DFT results

[r²SCAN] AlIr₃ (I4/mcm), at p = 10 GPa: reflectance at 589 nm = 59.06 %, refractive index at 589 nm = 3.793, optical constant k at λ = 589 nm = 3.754, refractive index at 193 nm = 1.573, optical constant k at λ = 193 nm = 1.926
[GGA-PBEsol] Cr5Ir (P4/mmm), +1.5% biaxial strain in the (001) plane: a = 2.858 angstrom, c lattice constant = 8.713 angstrom, density ρ = 10.55 g/cc, mean NN distance = 2.449 angstrom, minimum first-shell coordination distance d_min of Cr = 2.407 angstrom, longest Cr–X distance (X = first-shell neighbor) = 2.858 angstrom
[r²SCAN] Li3AsO4 (P-43n), -1.5% biaxial strain in the (001) plane: V/N = 10.0 Å³ per atom
[HSE06@PBE] Pt₃Rb₂S₄ (Fmmm), -3% (001) biaxial strain, out-of-plane dimension fixed: calculated min. direct gap = 2.416 eV
[r²SCAN] Ag₆SrAs₂ (P4/mmm), at p = 12 GPa: V/N = 17.9 Å³ per atom
[r²SCAN] Tl₂SrBaI₆ (R3): V/N = 50.3 Å³ per atom
[HSE] AlScCs₂C₄O₁₂ (P-1): V/N = 14.1 Å³ per atom
[GGA-PBEsol] Cu₄PtNi₃ (P2/m): V/N = 11.5 Å³ per atom
[GGA-PBEsol] H₆VO₃F₃ (R3m), at p = 1.5 GPa: a = 7.116 angstrom, c lattice constant = 7.705 angstrom, density ρ = 2.388 g/cc, mean NN distance = 1.199 angstrom, minimum first-shell coordination distance d_min of H = 1.010 angstrom, longest H–X distance (X = first-shell neighbor) = 1.010 angstrom
[optB86b-vdW] IrO2 (Pa-3), at 20 GPa: mean density of states in a window of roughly ±0.4 eV centred on EF = 0.600 states/eV per atom
[TM] Mn4Si7 (P-4c2), -1.6% uniaxial strain along [001] (remark: doubtful: the cell isn't fully relaxed): calculated bandgap energy = 0.92 eV; vs measured: unstrained Mn4Si7 (P-4c2): band gap = 0.6 eV (from intrinsic conduction above 500 C, compositions MnSi1.73 to MnSi1.75)
[r²SCAN] disilver trioxide (Fdd2), -2% (100) biaxial strain: a = 10.67 angstrom, unit-cell edge length b = 12.66 angstrom, c lattice constant = 3.607 angstrom, density ρ = 7.189 g/cc, mean NN distance = 1.980 angstrom, minimum first-shell coordination distance d_min of Ag = 1.962 angstrom; vs measured: Ag2O3 (Fdd2): a = 10.49, b = 12.869, c = 3.664 Å (diffraction, on the paper's own axes); unstrained Ag2O3 (Fdd2): density = 7.084 g/cm³
[GGA-PBEsol] IrCo₃Fe₂Ti₆ (I4mm), -4.5% (110) biaxial strain, out-of-plane dimension fixed: calculated bandgap energy = 0.00 eV
[r²SCAN] trinickel aluminide (I4/mmm): V/N = 11.0 Å³ per atom
[r²SCAN] Al₂GaCo₃ (I4/mmm), I4/mmm ordered phase, 56% dissimilar pairs: heat of formation = -0.45 eV per atom
[r²SCAN] Cs3PoF (Pm-3m): C44 = 8.92 GPa, isotropic Poisson ratio (VRH) = 0.254, isotropic aggregate VP = 2.454 km s⁻¹, S-wave velocity of the polycrystalline material = 1.410 km s⁻¹, Debye temperature ΘD from the average sound velocity = 135.0 K